HSE06 predicts that CsPN2 [No. 64] has a calculated Eg of 4.06 eV.
DD-r2SCANH with spin-orbit coupling predicts that cadmium chloride hydroxide [No. 186] has a smallest vertical gap relative to the band gap Eg, both from DD-r2SCANH of 0.00 eV.
HSE06 gives NbSeS2 [P-1] a calculated Eg of 0.57 eV.
HSE06 predicts that BeCN2 [No. 36] has a calculated Eg of 2.04 eV.
As measured, LaNbO4 (C2/c) has an optical gap of 4.35 eV (from a fit that allows for excitons, at an unstated temperature, by diffuse reflectance, on a powder). HSE06 predicts that fergusonite lanthanum orthoniobate has a calculated Eg of 5.37 eV.
PBE0 predicts that β-LAH has a magnetic moment of 0.00 Bohr magnetons per atom.
r²SCAN predicts that lithium strontium orthosilicate [No. 152] has a high-frequency relative permittivity of 2.83, a lowest zone-center optical phonon frequency of 96 cm-1, a wavenumber of the highest vibrational mode at the Brillouin zone center with TO–LO splitting of 977 cm-1 and an average frequency of the IR-active modes of 239 cm-1.
r2SCAN+rVV10 gives RhSeCl [No. 186] a mh* along the heaviest direction of 3.16 m₀, an energy separation between the highest and second-highest valence bands at the VBM k-point of 0.25 eV, a minimum energy separation to the next conduction band for states near the CBM of 0.16 eV, a closest approach in energy of the top valence band to the next lower band around the VBM of 0.00 eV and a heavier-carrier mean m* of 2.22 m₀.
HSE06 gives Si2As2Te [Imm2] a ΔEf of -0.04 eV atom⁻¹.
r²SCAN predicts that AcAu3 [No. 225] has a crystallographic density Dx of 14.11 g/cm3, a ΔE vs. competing phases of 110 meV atom⁻¹, a crystal binding energy relative to isolated atoms of 4.13 eV atom⁻¹ and a density of states at the Fermi energy of 0.20 per eV per atom.
HSE06 predicts that K3GaBr4 [No. 221] has a calculated Eg of 3.22 eV.
r2SCAN+rVV10 gives ScSCl [No. 59] a ΔE vs. competing phases of -2 meV atom⁻¹.
r²SCAN predicts that MnRhAl2 [No. 123] has a site magnetic moment (max.) of 3.15 μ_B, a magnetisation μ0M of 0.00 T, a magnitude of the spin polarisation P at the Fermi energy of 0.0 % and a FM stabilisation energy against the most favourable competing order of -26.5 meV per magnetic atom.
PBEsol gives Ir5Zn2SiB2 [P4/mbm] a direction-averaged CLTE (PBEsol, full QHA, T = 300 K) of 8.7 ×10⁻⁶ K⁻¹ and a degree of compensation of positive thermal expansion by NTE modes at T = 300 K, calculated with PBEsol of 0.0 %.
r2SCAN+rVV10 predicts that tantalum dioxide bromide [No. 63] (remark: or more) has a heaviest principal electron mass of 50 m₀.
r2SCAN+rVV10 predicts that Sc2GeTe [P-6m2] has a ΔEf of -1.12 eV atom⁻¹.